Computed values

Q: What does PBEsol give for the (110) surface of CsRb4Br5 (#139) (13.9 Å thick film)?
A: The ionization energy is 5.73 eV.

Q: What does r2SCAN+rVV10 give for the (010) surface of Zn5S2SeTe2 (#8) (8.1 Å thick film)?
A: The surface energy is 0.48 J/m2.

Q: What does HSE06 give for Fe3Ga2Si4 (#63)?
A: The calculated band gap is 0.00 eV.

Task: estimate the HSE06 result for WMo2Ru5 (#42).
Answer: density of states within about 0.4 eV of the Fermi level 0.605 states/eV per atom

Task: estimate the PBEsol result for Mg4Co3IrSn4 (#121).
Answer: density 7.160 g/cm³, mean distance to the nearest neighbour 2.621 Å, lattice constant a 5.899 Å, lattice constant c 12.54 Å, mean distance from Co to its 12 nearest neighbours 2.759 Å and mean distance from Ir to its 12 nearest neighbours 2.778 Å

Q: What does HSE12 give for a nanosheet of InGeTe3 (#162) (layer number N = 1)?
A: The calculated band gap is 1.80 eV.

Q: What does r2SCAN give for Al substituting for Zn in Ba3Au2Zn2P4 (P-3m1) (1 in 8)?
A: The lattice constant a is 4.324 Å, the lattice constant c is 16.56 Å, the mean distance from the doped site to its 4 nearest neighbours is 2.478 Å and the change in volume per atom is 0.115 %.

Q: What does r2SCAN give for Sn substituting for In (next to 2 P and 2 Sb) in In4PAsSb2 (P-4m2) (1 in 16)?
A: The lattice constant a is 4.464 Å, the lattice constant c is 12.53 Å, the mean distance from the doped site to its 4 nearest neighbours is 2.731 Å and the change in volume per atom is 0.621 %.

Q: What does r2SCAN+rVV10 give for an iodine atom occupying a tellurium lattice site (I_Te) (next to 2 Hf and 1 Zr) in Hf3ZrS5Te3 (#6) (1/6 substitution) (remark: doubtful: the moment doesn't fit the electron count, so bands are partly filled on this k-mesh)?
A: The net spin moment of the cell is 0.571 μB and the largest spin moment on one atom is 0.139 μB.

Q: What does BEEF-vdW give for Be substituting for Mg (next to 1 S and 3 Se) in MgCdSSe (Cm) (1 in 8) (remark: doubtful: it includes the strain energy of another functional's geometry)?
A: The substitution energy is 1.31 eV.

Q: What does PBEsol give for CaTi2O4 (Cmcm)?
A: The lattice constant a is 3.025 Å, the lattice constant b is 9.698 Å and the lattice constant c is 10.02 Å.
When it is measured, a = 3.136, b = 9.727, c = 9.976 Å (diffraction, on the paper's own axes).

Q: What does r2SCAN+SOC give for a gallium atom occupying an arsenic lattice site (Ga_As) in Hf4IrAs (#124) (1/4 substitution)?
A: The density of states within about 0.4 eV of the Fermi level is 0.847 states/eV per atom.

Task: estimate the r2SCAN result for LaZrNi8B2 (#191).
Answer: lattice constant a 4.923 Å and lattice constant c 6.961 Å

Q: What does MACE-MPA-0 (machine-learned potential) give for Cr substituting for Cu (site 1 of 2) in Cu3SbS4 (Pmn21) (1 in 12)?
A: The substitution energy is -0.47 eV.

Task: estimate the PBEsol result for the (110) surface of Fe3AlSi2 (#123) (7.8 Å thick film).
Answer: work function 4.95 eV

Task: estimate the r2SCAN result for the (001) surface of GdS2 (#14) (11.6 Å thick film).
Answer: electron affinity 3.94 eV